Simulation summary

Crystal & Symmetry & Functional & Remark & Result & measured \\
\hline
FeAs$_{2}$S$_{4}$ & Pnma, #62 & r²SCAN & - & maximum on-site magnetic moment 3.36 μB; μ$_{0M}$ 0.00 T; energetic preference for ferromagnetism over the lowest-lying alternative ordering -22 meV per magnetic atom & - \\
Ru-Pt compound RuPt$_{7}$ & Fm$\bar{3}$m, #225 & r²SCAN & - & maximum on-site magnetic moment 1.88 μB; μ$_{0M}$ 0.00 T; magnitude of the spin polarization at the Fermi level 0.00 %; energetic preference for ferromagnetism over the lowest-lying alternative ordering -129 meV per magnetic atom & - \\
Ni2PdSe2 & I4/mmm & r²SCAN & the magnetic order is undecided & maximum on-site magnetic moment 0.38 μB; μ$_{0M}$ 0.00 T; magnitude of the spin polarization at the Fermi level 0.00 %; energetic preference for ferromagnetism over the lowest-lying alternative ordering -2 meV per magnetic atom & - \\
scandium molybdenum oxide (ScMo$_{2}$O$_{6}$) & P2$_{1}$/c, #14 & r²SCAN & - & maximum on-site magnetic moment 0.14 μB; μ$_{0M}$ 0.06 T; magnitude of the spin polarization at the Fermi level 2 % & - \\
quadruple perovskite LaCu$_{3}$Cr$_{4}$O$_{12}$ & - & r2SCAN+U & - & maximum on-site magnetic moment 2.24 μB; μ$_{0M}$ 0.00 T; energetic preference for ferromagnetism over the lowest-lying alternative ordering -111 meV per magnetic atom & ordered moment = 1.6 μB (for Cr, 5 K, neutron powder diffraction) \\
CaCe2N3 & C2/m & r²SCAN & - & maximum on-site magnetic moment 0.48 μB; μ$_{0M}$ 0.12 T; magnitude of the spin polarization at the Fermi level 93 %; energetic preference for ferromagnetism over the lowest-lying alternative ordering 7 meV per magnetic atom & - \\
Y2Co2O7 & Fd-3m & r²SCAN & - & maximum on-site magnetic moment 0.96 μB; μ$_{0M}$ 0.00 T; energetic preference for ferromagnetism over the lowest-lying alternative ordering -9 meV per magnetic atom & - \\
copper iron vanadium oxide (CuFe$_{2}$V$_{3}$O$_{12}$) & P$\bar{1}$, #2 & r2SCAN+U & - & maximum on-site magnetic moment 3.94 μB; μ$_{0M}$ 0.00 T; energetic preference for ferromagnetism over the lowest-lying alternative ordering -11 meV per magnetic atom & - \\
MgNiGe$_{2}$O$_{6}$ & C2/c, #15 & r2SCAN+U & - & maximum on-site magnetic moment 1.71 μB; μ$_{0M}$ 0.00 T; energetic preference for ferromagnetism over the lowest-lying alternative ordering -2 meV per magnetic atom & - \\
neptunium ruthenium silicide (NpRu$_{2}$Si$_{2}$) & I4/mmm, #139 & r²SCAN & - & maximum on-site magnetic moment 3.62 μB; μ$_{0M}$ 0.00 T; magnitude of the spin polarization at the Fermi level 0.00 %; energetic preference for ferromagnetism over the lowest-lying alternative ordering -95 meV per magnetic atom & ordered moment = 1.5 μB (for Np) \\
gadolinium nickel oxide (GdNi$_{2}$O$_{4}$) & Fd$\bar{3}$m, #227 & r2SCAN+U & - & maximum on-site magnetic moment 6.80 μB; μ$_{0M}$ 1.40 T; magnitude of the spin polarization at the Fermi level 100 %; energetic preference for ferromagnetism over the lowest-lying alternative ordering 12 meV per magnetic atom & - \\
LiMn2O(PO4)2 & Pnma & r2SCAN+U & - & maximum on-site magnetic moment 3.41 μB; μ$_{0M}$ 0.00 T; energetic preference for ferromagnetism over the lowest-lying alternative ordering -2 meV per magnetic atom & - \\